DFT results

Q: What does r²SCAN give for the (10-14) surface of YThN2 in R-3m?
A: The E$_{surf}$ is 1.15 J/m2.

Experimentally, Na2MoO4 (Fd-3m) has a density of 3.5 g/cm³.
Task: estimate the r²SCAN result for Na$_{2}$MoO$_{4}$ (disodium molybdate) in C2/c, monoclinic.
Answer: crystal density 3.58 g/cm3 and atomization energy per atom 4.95 eV/atom

Q: What does HSE06+D3 give for InCdIO$_{6}$ in P4$_{2}$nm, tetragonal?
A: The formation energy per atom is -0.88 eV/atom.

Q: What does vdW-DF-cx give for Ba$_{3}$O$_{5}$H$_{4}$ in R-3m, rhombohedral?
A: The mean atomic volume is 15.8 Å³ per atom.

Task: estimate the RPBE result for RuThSi (001) in P4/nmm, tetragonal.
Answer: ΔE_H (RPBE) -0.23 eV

Q: What does r2SCAN+rVV10 give for TiHf$_{2}$HgS$_{6}$ (0001) in R-3, rhombohedral (alternate slab termination)?
A: The E$_{surf}$ is 0.08 J/m2.

Task: estimate the r2SCAN+rVV10 result for ThSnS4 in I41/a.
Answer: calculated E$_{g}$ (direct) 1.31 eV

Q: What does r²SCAN give for K2CdBr2F2 in I4/mmm?
A: The maximum eigenvalue of the hole effective-mass tensor is 9.38 m_0, the splitting between the top two valence bands at the VBM is 0.00 eV, the minimum energy separation to the next conduction band for states near the CBM is 3.30 eV and the minimum splitting between the top two valence bands near the VBM is 0.00 eV.

Task: estimate the DFT code (r2SCAN) result for copper-doped ZnTe with a dopant concentration of 10^16.8 cm⁻³, grown at 600 °C and anion share 0.98 (remark: in holes, at the solubility limit).
Answer: log10 doping limit (cm⁻³) 20.26

Q: What does PBE-D3(BJ) give for SiO$_{2}$ zeolite TON at 313 K and 8 bar?
A: The relative energy (quartz form = 0) is 7.45 kJ/mol per T.

Q: What does r2SCAN+rVV10 give for InPS$_{4}$ (001) in C2/m, monoclinic?
A: The ionisation energy is 6.41 eV.

Task: estimate the PBE result for Rh$_{3}$Ce (111) in Pm-3m, cubic.
Answer: vacuum work function 3.79 eV

Task: estimate the r²SCAN result for AcBi$_{2}$O$_{4}$I in P4/mmm, tetragonal (remark: no self-trapped carrier was found).
Answer: self-trapping energy of the electron polaron 0.00 eV

Q: What does VASP (PBE+U) give for the Ba point defect in the Al$_{10}$Ga$_{26}$N$_{36}$ host?
A: The trap energy E$_{T}$ − E$_{V}$ is 1.391 eV, the classical barrier for hole capture is 0.511 eV, the log10 hole capture coefficient is -11.4 cm³/s and the rate coefficient for radiative electron capture is 0.131 10⁻¹³ cm³/s.

Task: estimate the HSE06 result for PdSnF8 in C2.
Answer: calculated energy gap 2.85 eV

Q: What does r2SCAN+rVV10 give for Ba$_{3}$Se$_{2}$F$_{2}$ in I2$_{1}$3, cubic?
A: The total magnetic moment per atom is 0.00 μ_B/atom.

Q: What does r2SCAN+rVV10 give for ZnBeK$_{2}$P$_{2}$ in Pmmn, orthorhombic?
A: The mean atomic volume is 22.1 Å³ per atom.

Q: What does r²SCAN give for CaCs$_{2}$Cl$_{4}$ in I4/mmm, tetragonal?
A: The formation energy per atom is -2.52 eV/atom.

Task: estimate the HSE06 result for PbHgB$_{2}$O$_{6}$ in R-3, rhombohedral.
Answer: calculated energy gap 2.12 eV

Q: What does r²SCAN give for CuMg in Pm-3m, cubic?
A: The total magnetic moment per atom is 0.00 μ_B/atom.

Task: estimate the VASP (PBEsol with hybrid band edges) result for beryllium-doped GaAs with a dopant concentration of 10^17.5 cm⁻³, grown at 550 °C and anion share 0.5 (remark: in holes, at the solubility limit).
Answer: log10 doping limit (cm⁻³) 19.41

Task: estimate the r²SCAN result for SrIr2Al2 in I4/mmm (no spin).
Answer: mean atomic volume 19.0 Å³ per atom

Task: estimate the HSE06 result for Cd$_{2}$HgF$_{6}$ in Immm, orthorhombic.
Answer: calculated energy gap 4.06 eV

Q: What does PBE-D3(BJ) give for zeolitic AlAsO$_{4}$ (framework code ATS, P = 6 bar, T = 310 K)?
A: The relative energy (quartz form = 0) is 12.4 kJ/mol per T.

Experimentally, Ni3Al (Pm-3m) has a density of 7.5 g/cm³ and a cohesive energy of 4.62 eV per atom (L1_2).
Task: estimate the r²SCAN result for γ′-Ni3Al in Pm-3m.
Answer: crystal density 7.69 g/cm3, formation energy with respect to competing phases -39 meV per atom, atomization energy per atom 4.81 eV/atom and DOS(E$_{F}$) 0.51 per eV per atom

Q: What does PBE give for Li$_{2}$Cs$_{7}$Si$_{2}$O$_{8}$ (1-10) in P-1, triclinic?
A: The vacuum work function is 1.53 eV.

Q: What does r²SCAN give for ZnNa$_{2}$O$_{2}$ in Pbcn, orthorhombic?
A: The mean atomic volume is 12.9 Å³ per atom.

Task: estimate the r2SCAN+rVV10 result for Ag2WS4 in I-42m.
Answer: mean atomic volume 23.9 Å³ per atom

Task: estimate the r2SCAN+rVV10 result for the (112) surface of ThSi2 in I41/amd.
Answer: vacuum work function 3.89 eV

Task: estimate the RPBE result for the (100) surface of Pd2GaAl in P21.
Answer: ΔE_H (RPBE) 0.15 eV, RPBE-calculated adsorption energy E$_{ads}$ for CO -0.68 eV and ΔE(*H) − ΔE(*CO) (GGA-RPBE) 0.83 eV

Task: estimate the DD-r2SCANH result for Sc$_{2}$O$_{2}$S (scandium oxysulphide) in P6$_{3}$/mmc, hexagonal.
Answer: DD-r²SCANH direct–fundamental gap difference E$_{g}$,dir − E$_{g}$ 0.64 eV

In the lab, HgAs2O6 (P-31m) shows a volume of 11.28 Å³/atom (293 K, diffraction).
Task: estimate the r2SCAN+rVV10 result for HgAs$_{2}$O$_{6}$ in P-31m, trigonal.
Answer: mean atomic volume 11.4 Å³ per atom